DFT results

[PET-OMAD-S (machine-learned potential)] monoclinic Si in P21/m, P = 2 GPa: mean atomic volume = 20 Å³/atom; vs lab value: Si (Fd-3m) at ambient pressure: volume = 20.02 Å³/atom (300 K, diffraction)